Calculations on In3Ga2P3As2 (space group Imm2, orthorhombic) (-0.5% biaxial strain in the (001) plane) with PBEsol yield a cell length a of 4.058 Å, a unit cell dimension b of 4.069 Å, a c lattice constant of 29.20 Å, a mass per unit volume of 5.006 g/cm^3, a ⟨d_NN⟩ of 2.471 Å and a minimum first-shell distance around In of 2.532 Å.
Calculations on YSc2In3N6 (space group C2/m) with PBEsol yield a cell length a of 14.33 Å, a unit cell dimension b of 3.295 Å, a c lattice constant of 6.459 Å, a mass per unit volume of 6.812 g/cm^3, a ⟨d_NN⟩ of 2.265 Å and a ∠(a, c) of the conventional cell of 103.8 deg.
Calculations on Eu5Si2Sb2 (space group Cmce, orthorhombic) with PBE+U yield a cell length a of 16.49 Å, a unit cell dimension b of 8.432 Å and a c lattice constant of 8.382 Å.
Calculations on ZrTa8AlC6 (space group P-6m2, hexagonal) (+1.6% biaxial strain in the (0001) plane) with PBEsol yield a cell length a of 3.162 Å, a c lattice constant of 24.59 Å, a mass per unit volume of 12.77 g/cm^3, a ⟨d_NN⟩ of 2.299 Å, a minimum first-shell distance around Al of 2.859 Å and a longest center-to-vertex distance in the Al coordination polyhedron of 3.162 Å.
Calculations on GdRu2Ge2 (space group I4/mmm, tetragonal) with PBEsol yield a cell length a of 4.212 Å, a c lattice constant of 9.850 Å, a mass per unit volume of 9.592 g/cm^3, a ⟨d_NN⟩ of 2.581 Å, a minimum first-shell distance around Gd of 3.240 Å and a longest center-to-vertex distance in the Gd coordination polyhedron of 3.646 Å. In experiments on it, a = 4.231, c = 9.895 Å (CeAl2Ga2 type).
Calculations on Ge2SiC (space group P-6m2, hexagonal) (at 1.5 GPa) with r2SCAN+D3(BJ) yield a cell length a of 3.646 Å, a c lattice constant of 7.021 Å, a mass per unit volume of 3.808 g/cm^3, a ⟨d_NN⟩ of 2.105 Å, a minimum first-shell distance around Ge of 2.105 Å and a longest center-to-vertex distance in the Ge coordination polyhedron of 2.105 Å.
Calculations on α-PbF2 (space group Pnma) with PBEsol yield a cell length a of 6.398 Å, a unit cell dimension b of 3.861 Å, a c lattice constant of 7.651 Å, a mass per unit volume of 8.617 g/cm^3, a ⟨d_NN⟩ of 2.438 Å and a shortest distance between lead and a neighbouring atom of 2.429 Å. When it is measured, a = 6.427, b = 3.891, c = 7.636 Å (diffraction, on the paper's own axes) and the density is 8240 kg/m³ (orthorhombic, 298 K).
With PBE, we obtain for GaAl5P3As3 (space group Cm) a cell length a of 20.64 Å, a unit cell dimension b of 3.973 Å, a c lattice constant of 6.881 Å, a mass per unit volume of 3.261 g/cm^3, a ⟨d_NN⟩ of 2.411 Å and a ∠(a, c) of the conventional cell of 109.5 deg.
With PBE+D3(BJ), we obtain for HfSeTe (space group P3m1, trigonal) (+2% uniaxial strain along [11-20]) a cell length a of 3.792 Å, a c lattice constant of 19.08 Å, a mass per unit volume of 7.982 g/cm^3, a ⟨d_NN⟩ of 2.753 Å, a minimum first-shell distance around Hf of 2.656 Å and a longest center-to-vertex distance in the Hf coordination polyhedron of 2.887 Å.
Calculations on Zr4O7S (space group Pmm2, orthorhombic) with PBEsol yield a cell length a of 3.487 Å, a unit cell dimension b of 3.749 Å, a c lattice constant of 12.02 Å, a mass per unit volume of 5.380 g/cm^3 and a ⟨d_NN⟩ of 2.074 Å.
With PBE, we obtain for Si5GeN8 (space group Pm, monoclinic) (-0.75% biaxial strain in the (001) plane) a cell length a of 7.661 Å, a unit cell dimension b of 2.932 Å, a c lattice constant of 7.759 Å, a mass per unit volume of 3.558 g/cm^3, a ⟨d_NN⟩ of 1.745 Å and a minimum first-shell distance around Si of 1.724 Å.
Calculations on Cd2PI (space group R3m) (+3% uniaxial strain along [1-100]) with PBEsol yield a cell length a of 4.423 Å, a c lattice constant of 22.49 Å, a mass per unit volume of 5.118 g/cm^3, a ⟨d_NN⟩ of 2.590 Å, a minimum first-shell distance around P of 2.437 Å and a longest center-to-vertex distance in the P coordination polyhedron of 2.536 Å.
Calculations on orthorhombic TiNiSi (-1.5% biaxial strain in the (001) plane) with PBEsol yield a cell length a of 6.001 Å, a unit cell dimension b of 3.572 Å, a c lattice constant of 7.027 Å, a mass per unit volume of 5.937 g/cm^3, a ⟨d_NN⟩ of 2.360 Å and a minimum first-shell distance around Si of 2.274 Å. Measurements on TiNiSi (Pnma) find a = 6.139 Å (powder, Guinier X-ray diffraction, on the paper's own axes).
With PBEsol, we obtain for SnSiC2 (space group P3m1, trigonal) (-1.5% biaxial strain in the (0001) plane) a cell length a of 3.265 Å, a c lattice constant of 5.510 Å, a mass per unit volume of 5.577 g/cm^3, a ⟨d_NN⟩ of 1.941 Å, a minimum first-shell distance around Sn of 2.081 Å and a longest center-to-vertex distance in the Sn coordination polyhedron of 2.192 Å.
With rev-vdW-DF2, we obtain for WPI (space group P-6m2, hexagonal) a cell length a of 3.375 Å, a c lattice constant of 12.38 Å, a mass per unit volume of 9.289 g/cm^3 and a ⟨d_NN⟩ of 2.631 Å.
With PBEsol, we obtain for MnAl2Te4 (space group Fmm2, orthorhombic) (-0.8% biaxial strain in the (001) plane) a cell length a of 8.246 Å, a unit cell dimension b of 8.271 Å, a c lattice constant of 12.28 Å, a mass per unit volume of 4.910 g/cm^3, a ⟨d_NN⟩ of 2.640 Å and a minimum first-shell distance around Te of 2.635 Å.